First-principles data

MnCo7 [Pmm2] was studied in DFT-PBE (remark: doubtful), where its density of electronic states g(E) within roughly 0.2 eV on either side of the Fermi level equals 1.104 states/eV per atom, its spin polarisation near the Fermi level equals -27.55 % and its highest spin magnetic moment among all atomic sites equals 1.908 Bohr magnetons.

Within revTPSS, hexagonal Nb4VN5 [#187] (+2% biaxial strain in the (0001) plane) is found to have a density of electronic states g(E) within roughly 0.2 eV on either side of the Fermi level of 0.143 states/eV per atom.

hexagonal ZnAl2GeO6 [#187] was studied in LAK, where its density of electronic states g(E) within roughly 0.2 eV on either side of the Fermi level equals 0.069 states/eV per atom.

TaTi3Si4 [Pmmm] (at 4.5 GPa) was studied in DFT-PBEsol, where its density of electronic states g(E) within roughly 0.2 eV on either side of the Fermi level equals 0.546 states/eV per atom.

Within RPBE, orthorhombic NbTaO4 [#65] (at 2 GPa) is found to have a density of electronic states g(E) within roughly 0.2 eV on either side of the Fermi level of 0.515 states/eV per atom.

Within RPBE, Sc2AlP3 [P-6m2] (at 5 GPa) is found to have a density of electronic states g(E) within roughly 0.2 eV on either side of the Fermi level of 0.183 states/eV per atom.

orthorhombic Ru3Ir [#25] (+1.5% biaxial strain in the (001) plane) was studied in DFT-PBEsol, where its density of electronic states g(E) within roughly 0.2 eV on either side of the Fermi level equals 0.882 states/eV per atom.

TaNbCN [Pmm2] (+1% uniaxial strain along [010]) was studied in DFT-PBE, where its density of electronic states g(E) within roughly 0.2 eV on either side of the Fermi level equals 0.554 states/eV per atom, its average band velocity magnitude at EF equals 3.571 10⁵ m/s, its energy difference ΔE with respect to the unstrained lattice equals 1.532 meV per atom and its stress along the uniaxial loading direction (positive for tension) equals 4.477 GPa.

Within rev-vdW-DF2, orthorhombic BaVO2S [#25] is found to have a density of electronic states g(E) within roughly 0.2 eV on either side of the Fermi level of 0.406 states/eV per atom, a spin polarisation near the Fermi level of 74.30 % and a highest spin magnetic moment among all atomic sites of 0.727 Bohr magnetons.

Within PW91, cubic RhCo [#221] is found to have a density of electronic states g(E) within roughly 0.2 eV on either side of the Fermi level of 1.616 states/eV per atom, an average band velocity magnitude at EF of 2.859 10⁵ m/s, a spin polarisation near the Fermi level of -67.19 %, a highest spin magnetic moment among all atomic sites of 2.059 Bohr magnetons and a relative energy E_rel (reference: P-3m1 structure) of 112.5 meV per atom.

orthorhombic AuAgCd2Pb2 [#22] was studied in PBE+rVV10L (remark: doubtful), where its density of electronic states g(E) within roughly 0.2 eV on either side of the Fermi level equals 0.372 states/eV per atom.

A two-dimensional (2D) nanosheet of iron(III) oxychloride was studied in DFT-PBEsol (remark: not the ground state), where its density of electronic states g(E) within roughly 0.2 eV on either side of the Fermi level equals 1.002 states/eV per atom, its spin polarisation near the Fermi level equals -44.84 % and its highest spin magnetic moment among all atomic sites equals 3.310 Bohr magnetons.

SnP3 [R-3m] was studied in WC, where its density of electronic states g(E) within roughly 0.2 eV on either side of the Fermi level equals 0.239 states/eV per atom.

cubic LaZn [#221] was studied in DFT-PBE, where its density of electronic states g(E) within roughly 0.2 eV on either side of the Fermi level equals 1.017 states/eV per atom and its average band velocity magnitude at EF equals 4.250 10⁵ m/s.

trigonal Ta2VC3 [#164] was studied in DFT-r2SCAN, where its density of electronic states g(E) within roughly 0.2 eV on either side of the Fermi level equals 0.400 states/eV per atom.

Zr4WC5 [R-3m] (+2.4% uniaxial strain along [0001]) was studied in DFT-PBE, where its density of electronic states g(E) within roughly 0.2 eV on either side of the Fermi level equals 0.226 states/eV per atom.

Within DFT-PBEsol, tetragonal PbTiO2Te [#107] is found to have a density of electronic states g(E) within roughly 0.2 eV on either side of the Fermi level of 0.277 states/eV per atom.

Within DFT-PBE, fluorite-type cobalt disilicide (at 6 GPa) is found to have a density of electronic states g(E) within roughly 0.2 eV on either side of the Fermi level of 0.328 states/eV per atom and an average band velocity magnitude at EF of 7.662 10⁵ m/s.

tetragonal MnCo6Pt [#123] (-2% uniaxial strain along [110]) was studied in DFT-PBEsol (remark: doubtful), where its density of electronic states g(E) within roughly 0.2 eV on either side of the Fermi level equals 1.124 states/eV per atom, its spin polarisation near the Fermi level equals -52.01 %, its highest spin magnetic moment among all atomic sites equals 2.448 Bohr magnetons, its energy difference ΔE with respect to the unstrained lattice equals 5.364 meV per atom and its stress along the uniaxial loading direction (positive for tension) equals -8.151 GPa.

Within DFT-PBE, Nb [Fm-3m] is found to have a density of electronic states g(E) within roughly 0.2 eV on either side of the Fermi level of 1.498 states/eV per atom and an average band velocity magnitude at EF of 5.086 10⁵ m/s.

In experiments on Sr3Fe2O5 (Immm), the ordered moment is 2.76 μB (for Fe, at 1.4 K, by neutron diffraction, on a powder). orthorhombic Sr3Fe2O5 [#71] was studied in DFT-PBEsol, where its density of electronic states g(E) within roughly 0.2 eV on either side of the Fermi level equals 0.493 states/eV per atom, its spin polarisation near the Fermi level equals -69.66 % and its highest spin magnetic moment among all atomic sites equals 2.124 Bohr magnetons.

Measurements on VPt3 (phase not stated) find an ordered moment of 1 μB (for V, 1.7 K, atomically ordered). Within DFT-PBEsol, D022 VPt3 [#139] is found to have a density of electronic states g(E) within roughly 0.2 eV on either side of the Fermi level of 0.925 states/eV per atom, an average band velocity magnitude at EF of 3.089 10⁵ m/s, a spin polarisation near the Fermi level of 27.73 % and a highest spin magnetic moment among all atomic sites of 0.512 Bohr magnetons.

orthorhombic indium monoantimonide [#71] (-1.5% biaxial strain in the (100) plane, other dimensions held) was studied in DFT-PBE, where its density of electronic states g(E) within roughly 0.2 eV on either side of the Fermi level equals 0.411 states/eV per atom, its average band velocity magnitude at EF equals 12.00 10⁵ m/s, its energy difference ΔE with respect to the unstrained lattice equals 4.879 meV per atom and its mean biaxial stress (tension positive) equals -1.828 GPa.

Within DFT-PBE, hexagonal Ba2CuS3 [#174] (on the lattice of Ba2CuSe3) is found to have a density of electronic states g(E) within roughly 0.2 eV on either side of the Fermi level of 0.716 states/eV per atom, a spin polarisation near the Fermi level of -54.68 % and a highest spin magnetic moment among all atomic sites of 0.345 Bohr magnetons.

Within DFT-r2SCAN, a two-dimensional (2D) nanosheet of MoReSe4 is found to have a density of electronic states g(E) within roughly 0.2 eV on either side of the Fermi level of 0.464 states/eV per atom.

Within DFT-PBE, tetragonal Ca2TiCrO6 [#123] is found to have a density of electronic states g(E) within roughly 0.2 eV on either side of the Fermi level of 0.304 states/eV per atom, a spin polarisation near the Fermi level of 99.97 % and a highest spin magnetic moment among all atomic sites of 1.566 Bohr magnetons.

Within DFT-PBE, Pd3Cu3Sn2 [R-3m] (at 16 GPa) is found to have a density of electronic states g(E) within roughly 0.2 eV on either side of the Fermi level of 0.283 states/eV per atom.

hexagonal LaPd5 [#191] was studied in DFT-PBE, where its density of electronic states g(E) within roughly 0.2 eV on either side of the Fermi level equals 0.850 states/eV per atom.

orthorhombic TaNbAsP [#44] (-3.6% biaxial strain in the (010) plane) was studied in DFT-r2SCAN, where its density of electronic states g(E) within roughly 0.2 eV on either side of the Fermi level equals 0.142 states/eV per atom, its energy difference ΔE with respect to the unstrained lattice equals 41.34 meV per atom and its mean biaxial stress (tension positive) equals -11.35 GPa.

tetragonal Sr2TiZnO6 [#123] was studied in DFT-PBE, where its density of electronic states g(E) within roughly 0.2 eV on either side of the Fermi level equals 0.705 states/eV per atom.

Ti3MoCN3 [Amm2] (-2% biaxial strain in the (001) plane) was studied in DFT (LDA), where its density of electronic states g(E) within roughly 0.2 eV on either side of the Fermi level equals 0.318 states/eV per atom.

hexagonal diruthenium phosphide [#189] was studied in DFT-r2SCAN, where its density of electronic states g(E) within roughly 0.2 eV on either side of the Fermi level equals 0.791 states/eV per atom.